DFT results

B3PW91 predicts that monoclinic PbSi$_5$ (#12) (ε$_{biax}$ = +2.4% in the (001) plane, all other strains zero) has a calculated E$_{gap}$ of 1.02 eV.
r2SCAN gives tetragonal NiCuMoTi$_3$ (#139) ((110) plane strained biaxially by +2%) a lowest optical phonon frequency at Γ (imaginary shown as negative) of -58.55 cm-1.
HSE06 gives rhombohedral In$_2$Pd$_3$Sc$_2$ (#166) a calculated E$_{gap}$ of 0.00 eV.
r2SCAN predicts that orthorhombic AuIr$_2$Ta (#71) has a density of electronic states g(E) within roughly 0.4 eV on either side of the Fermi level of 0.579 states/eV per atom and a largest normal-mode wavenumber at the simulation cell's Brillouin-zone center of 172.4 cm-1.
SevenNet-l3i5 (machine-learned potential) predicts that La2SeSHF (P-6m2) (2 + 2 superlattice) has an arithmetic mean of the Voigt and Reuss shear moduli of 37.33 GPa, a Young's modulus (Voigt–Reuss–Hill average) of 96.14 GPa, an elastic tensor component C$_{11}$ of 149.0 GPa, an elastic tensor component C$_{12}$ of 76.11 GPa, an elastic tensor component C$_{13}$ of 38.10 GPa and an elastic tensor component C$_{33}$ of 102.5 GPa.
When LiO (P63/mmc) is measured, the volume is 8.37 Å³/atom (diffraction). PET-OMat-S+D3(BJ) (machine-learned potential) gives hexagonal LiO a volume of 7.8 A^3/atom.
HSE06 gives trigonal BaAl$_2$SiSn (#156) a heat of formation of -0.29 eV/atom.
r2SCAN+D3(BJ) predicts that trigonal Sn$_2$TiHfC$_4$ (#156) has a heat of formation of 0.19 eV/atom.
In the lab, unstrained MnCo2Sn (Fm-3m) shows a saturation moment per atom of 1.258 μB (5 K, SQUID magnetometry). HSE06 predicts that MnCo2Sn (Fm-3m) (+3.38% shear strain between [110] and [001]) has a magnetic moment per atom of 1.86 μ_B/atom.
r2SCAN predicts that monoclinic ZrGe (#11) has a volume of 18.8 A^3/atom.
HSE06 gives tetragonal PdNb$_2$ (#140) (in the Nb$_2$Ni lattice) a calculated E$_{gap}$ of 0.00 eV.
HSE06 predicts that trigonal Bi$_2$Zn$_2$Sr (#164) has a Debye temperature from elastic constants of 144.7 K.